First-principles data

Formula; Space group; System; experimental value; Method; Calculated band gap [eV]
LiInSe2; R-3m; -; LiInSe2 (Pna21): band gap = 2.83 eV (300 K, UV-vis-NIR transmission); r²SCAN+rVV10; 1.26
NaBC; #187; -; -; HSE06; 0.92
AlTiNbO6; Cmmm; -; -; r2SCAN; 2.26
Rb4AsBr3; #4; -; -; HSE06; 1.47
Ca3Mg2As2Te2; #166; -; -; HSE06; 2.03
LaTeBr; #62; -; -; HSE06; 2.99
MgCdS2; Pna21; start: r²SCAN; -; GW (G₀W₀@r²SCAN); 3.91
HfGe2O6; #136; -; -; r2SCAN; 3.19
CuNi3O7; #8; -; -; HSE06; 2.41
KB5C; #144; -; -; DD-r²SCANH; 2.40
Ag3VSe4; #31; -; -; HSE06; 1.03
Nb2O5; #172; -; Nb2O5 (amorphous): band gap = 3.4 eV; HSE06; 3.47
BaPbScTaO6; #160; -; -; DD-r²SCANH with spin-orbit coupling; 5.02
VW4Ge; #139; -; -; r2SCAN; 0.00
Bi3GeVMoO12; #9; -; -; r2SCAN; 2.80
SrMgSi2S6; #140; -; -; r²SCAN+rVV10; 3.26
SnO; #198; -; SnO (P4/nmm): band gap = 0.7 eV; HSE06; 2.90
GeSi11C12; #157; -; -; HSE06+D3; 3.14
SrWO4; #125; -; -; HSE06; 5.36
Na10TaW2SbS16; #82; -; -; HSE06; 2.60
La4CoNi3Al4; Pmc21; -; -; r²SCAN+rVV10; 0.00
Co8Ni13B6Sb2; #225; -; -; r2SCAN; 0.00
KZr30Ge8N10Te4; #10; -; -; r2SCAN; 0.00
fluorite-type MgF2; Fm-3m; -; MgF2 (P42/mnm): optical gap = 11.8 eV (single crystal); r2SCAN; 7.34
SrRh3O6; #63; -; -; r2SCAN; 0.00
Sr15GeO16; R3m; -; -; r2SCAN; 2.57
LiPbCu15Zn7Sn8S32; #1; -; -; r²SCANh; 1.11
Hg3As4O12I2; #15; -; -; HSE06; 2.22
Mg2HfO4; R-3m; -; -; HSE06; 5.63
RbCu10MnSb4S12Cl; Fmm2; -; -; HSE06; 1.87
Na2LiPd2; I4/mmm; -; -; r2SCAN; 0.00
La3SbTe3; P213; -; -; HSE06; 1.10